First-principles data

[SOGGA] Sc6GeTe5(0 1 0) surface [#12], 12.2 Å film: density of electronic states g(E) within roughly 0.2 eV on either side of the Fermi level = 0.737 states/eV per atom
[HISS] NbYN2O(0 1 0) surface [#26], 12.3 Å film: theoretical smallest direct gap = 3.747 eV
[SOGGA] La4Mg5Ca(1 0 1) surface [#123], 15.4 Å film (remark: doubtful: it includes the strain energy of another functional's geometry): specific surface energy = 1.0 J/m2
[GGA-PBEsol] Pd2Se3(0001) surface [#167], 8.2 Å film: density of electronic states g(E) within roughly 0.4 eV on either side of the Fermi level = 0.730 states/eV per atom
[HSE12] AgNiO2 [C2/c], (001) surface, 9.9 Å film: net magnetic moment μ = 0.2 μB/atom
[HSE06] In2Sc2S [#166]: theoretical E_gap = 0.0 eV
[HISS+SOC] ordered Ca3Ga0.5Al0.5, thin (100)-oriented layer, about 13 Å thick ({110} on the underlying tetragonal axes), with In for the outermost Al: work function Φ = 3.0 eV
[r²SCAN] Ga6Zn2Ba [#123], aluminum substitutional on gallium (Al_Ga) (10-fold site), 1 in 24: substitution energy E_sub = -0.1 eV
[GGA-PBEsol] Cu3O [#162]: average volume per atom = 11 A^3/atom
[SCAN+rVV10] PtCoF6 [#148], chromium substitutional on cobalt (Cr_Co), 1 in 4: net μ_spin per cell = 11 Bohr magnetons, largest single-site spin moment (m_max) = 2.740 Bohr magnetons
[r²SCAN] InCuY4 [#11], strontium substitutional on yttrium (Sr_Y) (12-fold site), 1 in 16: substitution energy E_sub = 0.5 eV
[HSE06] SnPt4S10 [P-1], In substituting for Pt (site 2 of 2), 1 in 8 (remark: doubtful: it includes the strain energy of another functional's geometry): substitution energy E_sub = 1.2 eV
[r²SCAN] Mg6CdZnO8 [C2/m], N substituting for O (site 3 of 4), 12.5% N: a-axis lattice constant = 20.11 Å, b-axis length = 3.021 Å, lattice parameter c = 5.266 Å, ⟨dNN⟩ (dopant site, 6-fold coordination) = 2.183 Å, relative change in volume per atom = 1.009 %
[r²SCAN] Al3In3N5P [#8], neutral nitrogen vacancy (V_N) (site 1 of 5), 36-atom cell (remark: doubtful: the moment doesn't fit the electron count, so bands are partly filled on this k-mesh): theoretical HOMO-LUMO gap = 0.000 eV
[PBEsol+DMFT] VWTa2S8 [#156], neutral sulfur vacancy (Vac_S) (site 1 of 8), 36-atom cell: maximum long-time d-shell magnetic moment in the paramagnetic phase = 0.601 Bohr magnetons, largest instantaneous d-shell moment m_inst = 1.847 Bohr magnetons
[PET-OMAD-S+D3(BJ) (machine-learned potential)] ordered ScSbSe1.5Te1.5 [#8], atomically thin sheet, 1 layer: ΔHf = -0.6 eV/atom
[MS1] SnAu3Sc4(10-10) surface [#166], 6.9 Å film: density of electronic states g(E) within roughly 0.2 eV on either side of the Fermi level = 0.754 states/eV per atom
[PET-OMat-S (machine-learned potential)] AlCrTaC(11-20) surface [#187], 7.4 Å film: specific surface energy = 2.5 J/m2
[LDA] Sc6In2O [Fm-3m], (111) surface, 20.5 Å film: density of electronic states g(E) within roughly 0.2 eV on either side of the Fermi level = 1.196 states/eV per atom
[SOGGA] ZnAu2PtBa6 [#146], neutral interstitial platinum (Pt_i), 30-atom cell: density of electronic states g(E) within roughly 0.4 eV on either side of the Fermi level = 0.727 states/eV per atom
[LDA] In2Te3 [#8], selenium substitutional on tellurium (Se_Te) (3-fold site), 1 in 21: theoretical HOMO-LUMO gap = 0.000 eV
[PBE0] zircon-type VLuO4 [#141], palladium substitutional on vanadium (Pd_V), 1 in 6 (remark: doubtful): theoretical maximum bandgap in the neighbourhood of the Fermi energy = 2.755 eV; vs experiment: undoped VLuO4 (I41/amd): band gap = 3.76 eV (optical absorption)
[GGA-PBEsol] Ni7Co2Fe3 [#38]: a-axis lattice constant = 3.468 Å, b-axis length = 14.82 Å, lattice parameter c = 4.944 Å
[r²SCAN] Nb3TiC2N2 [#160], neutral nitrogen vacancy (V_N) (next to 3 Nb and 3 Ti), 32-atom cell: average outward displacement of the defect's nearest neighbors = 0.043 Å, largest displacement of a host atom = 0.077 Å
[PET-MAD-S 1.6 (machine-learned potential)] In3Te [R-3m], (11-20) surface, 8.2 Å film: specific surface energy = 0.3 J/m2
[r2SCAN+D3(BJ)] ordered Cd0.25Hg0.75Se0.75Te0.25 [#160], neutral selenium vacancy (V_Se), 32-atom cell: theoretical maximum bandgap in the neighbourhood of the Fermi energy = 0.685 eV, theoretical HOMO-LUMO gap = 0.685 eV
[GGA-PBEsol] K5H4F [#71]: bulk modulus B = 17 GPa
[HSEsol] Al2NiPt, thin (110)-oriented layer, about 8 Å thick: theoretical E_gap = 0.0 eV
[r²SCAN] SnAu2Ba2As [#187], zinc substitutional on arsenic (Zn_As), 1 in 4: a-axis lattice constant = 4.677 Å, lattice parameter c = 9.464 Å, ⟨dNN⟩ (dopant site, 3-fold coordination) = 2.627 Å, relative change in volume per atom = -0.021 %
[HSE06] AlCu4PtCo [#6] (remark: doubtful: the cell isn't fully relaxed): net magnetic moment μ = 0.3 μB/atom
[HSEsol] Ag5Y [#216]: density of electronic states g(E) within roughly 0.4 eV on either side of the Fermi level = 0.436 states/eV per atom
[r²SCAN] SnTiS4 [#30]: a-axis lattice constant = 6.206 Å, b-axis length = 5.602 Å, lattice parameter c = 7.137 Å